When NiZnAs (P4/nmm) is calculated with DFT (PBEsol) (remark: without LO-TO splitting), the maximum zone-center phonon frequency (no LO-TO splitting) is 255 cm⁻¹.
We ran hybrid DFT (HSE06) on CsPbCO3F (P-6m2) (biaxially strained by +1.5% in the (0001) plane) (remark: without LO-TO splitting) and found that its maximum zone-center phonon frequency (no LO-TO splitting) is 1458 cm⁻¹. Experiment gives unstrained CsPbCO3F (P-6m2) a highest zone-centre phonon of 1407 cm⁻¹ (vibrational spectroscopy).
We ran DFT (r2SCAN) on AgLi2PS4 (I-42m) ([100], [001] shear strain component = +2.25%) (remark: without LO-TO splitting) and found that its maximum zone-center phonon frequency (no LO-TO splitting) is 527 cm⁻¹.
When Pd4S (P-421c) (+3.6% strain along [100], no Poisson relaxation) is calculated with PET-OMat-S (machine-learned potential) (remark: without LO-TO splitting), the maximum zone-center phonon frequency (no LO-TO splitting) is 292 cm⁻¹.
We ran HISS on MoC (Cmcm) (fixed MoB cell) (remark: without LO-TO splitting) and found that its maximum zone-center phonon frequency (no LO-TO splitting) is 675 cm⁻¹.
We ran hybrid DFT (HSE06) on Ti4Al3 (P6/mmm) ([1-100], [0001] shear strain component = +1.5%) (remark: without LO-TO splitting) and found that its maximum zone-center phonon frequency (no LO-TO splitting) is 502 cm⁻¹.
When Hf3TaCN3 (P3m1) is calculated with PET-OMat-S (machine-learned potential) (remark: without LO-TO splitting), the maximum zone-center phonon frequency (no LO-TO splitting) is 686 cm⁻¹.
We ran PET-MAD-S 1.6 (machine-learned potential) on CV2 (P-3m1) (uniaxial strain ε = +1.2% along [11-20]) (remark: without LO-TO splitting) and found that its maximum zone-center phonon frequency (no LO-TO splitting) is 702 cm⁻¹.
When GeAs2Te4 (R-3m) (+2.4% biaxial strain parallel to (0001), zero out-of-plane strain) is calculated with r²SCAN+rVV10 (remark: without LO-TO splitting), the maximum zone-center phonon frequency (no LO-TO splitting) is 189 cm⁻¹.
We ran HSE06+D3 on RuO4 (C2/c) (at a pressure of 3 GPa) (remark: without LO-TO splitting) and found that its maximum zone-center phonon frequency (no LO-TO splitting) is 1043 cm⁻¹.
When Li2InAlSeS3 (P1) (biaxially strained by +1.6% in the (001) plane) is calculated with hybrid DFT (HSE06) (remark: without LO-TO splitting), the maximum zone-center phonon frequency (no LO-TO splitting) is 432 cm⁻¹.
We ran DFT (PBEsol) on AlPt2Ga (I4/mmm) (remark: without LO-TO splitting) and found that its maximum zone-center phonon frequency (no LO-TO splitting) is 255 cm⁻¹.
When K3ScBr6 (C2/m) is calculated with MACE-MPA-0+D3(BJ) (machine-learned potential) (remark: without LO-TO splitting), the maximum zone-center phonon frequency (no LO-TO splitting) is 231 cm⁻¹.
When Cd4S2SeTe (P3m1) is calculated with Stillinger-Weber (force field) (remark: without LO-TO splitting), the maximum zone-center phonon frequency (no LO-TO splitting) is 361 cm⁻¹.
When MgZn2F6 (P-31m) (at a pressure of 8 GPa) is calculated with DFT (r2SCAN) (remark: without LO-TO splitting), the maximum zone-center phonon frequency (no LO-TO splitting) is 531 cm⁻¹.
When Y2Sc3In2N7 (R3m) (biaxially strained by -4.5% in the (0001) plane) is calculated with PET-OMat-S (machine-learned potential) (remark: without LO-TO splitting), the maximum zone-center phonon frequency (no LO-TO splitting) is 644 cm⁻¹.